Computed values

| Crystal | Space group | Case | Functional | Remark | Net magnetic moment [μB per atom] | measured |
|---|---|---|---|---|---|---|
| HfVO4 | C2/m | +0.8% biaxial strain in the (001) plane | mBEEF | - | 0.17 | - |
| CdMnSe2 | Cm | - | PBE0 | - | 0.00 | - |
| IrCoNi2Al4 | Amm2 | - | r2SCAN | - | 0.12 | - |
| monoclinic Fe$_{3}$Pt$_{2}$Ni | C2/m, No. 12 | at 9 GPa | r²SCAN-L | - | 1.61 | - |
| cubic manganese disulfide | Fd$\bar{3}$m, No. 227 | - | r2SCAN | - | 1.00 | - |
| marcasite cobalt pernitride | - | - | BLYP | - | 0.17 | - |
| Fe2Pt3Cu2 | C2/m | - | PBEsol | - | 0.92 | - |
| trigonal cesium hexafluororhenate(IV) | P$\bar{3}$m1, No. 164 | - | PBEsol | - | 0.33 | - |
| Ni7Mg | Fm-3m | +0.5% biaxial strain in the (001) plane | r2SCAN | doubtful | 0.52 | - |
| orthorhombic Ni$_{3}$Fe | Pmmn, No. 59 | - | HSE06 | - | 1.38 | Ni3Fe (Pm-3m): saturation moment per atom = 1.183 μB (magnetic induction) |
| MgVRh4Ga2 | P4/mmm | - | LDA | - | 0.07 | - |
| tetragonal TiNbO$_{4}$ | I$\bar{4}$m2, No. 119 | +2.25% shear strain between [100] and [001] | PBEsol | - | 0.09 | - |